DFT results

NiPdPtGa (F-43m)
functional: r²SCAN
energy of formation: -0.41 eV/atom

monoclinic Ba6As2ON (P21/c)
functional: r2SCAN+rVV10
energy of formation: -1.41 eV/atom

monoclinic NaTlCeS3 (P21/m)
functional: r2SCAN+rVV10
energy of formation: -1.49 eV/atom

RbCeZnS3 (Cmcm)
functional: r2SCAN+rVV10
energy of formation: -1.72 eV/atom

triclinic HgV2O2F8 (P-1)
functional: r2SCAN+rVV10
energy of formation: -2.63 eV/atom

orthorhombic Y4Pd3Si (Pmm2)
functional: r²SCAN
energy of formation: -0.89 eV/atom

rhombohedral Th3AsN3 (R-3)
functional: r²SCAN
energy of formation: -1.82 eV/atom

Ti3AuO (Pm-3m)
functional: r²SCAN
energy of formation: -1.42 eV/atom

monoclinic Li2CdPuCl8 (P2/m)
functional: r2SCAN+rVV10
energy of formation: -1.92 eV/atom

CsRb3Np2S6 (C2/m)
functional: r2SCAN+rVV10
energy of formation: -1.68 eV/atom

tetragonal Nb2VCo9 (P4/mmm)
functional: r²SCAN
energy of formation: -0.02 eV/atom

tetragonal Np2Se5 (P42/nmc)
functional: r²SCAN
energy of formation: -1.44 eV/atom

monoclinic LaWN3 (C2/c)
functional: r²SCAN
energy of formation: -1.19 eV/atom

monoclinic Hf2Ni7 (C2/m)
functional: r²SCAN
energy of formation: -0.43 eV/atom
lab value: formation enthalpy -396.9 kJ/mol, or -0.4571 eV/atom (298 K, direct synthesis calorimetry)

monoclinic C3H8N2O (P21/c)
functional: r2SCAN+rVV10
energy of formation: -0.38 eV/atom

RbLiPuO3 (P21/m)
functional: r²SCAN
energy of formation: -2.62 eV/atom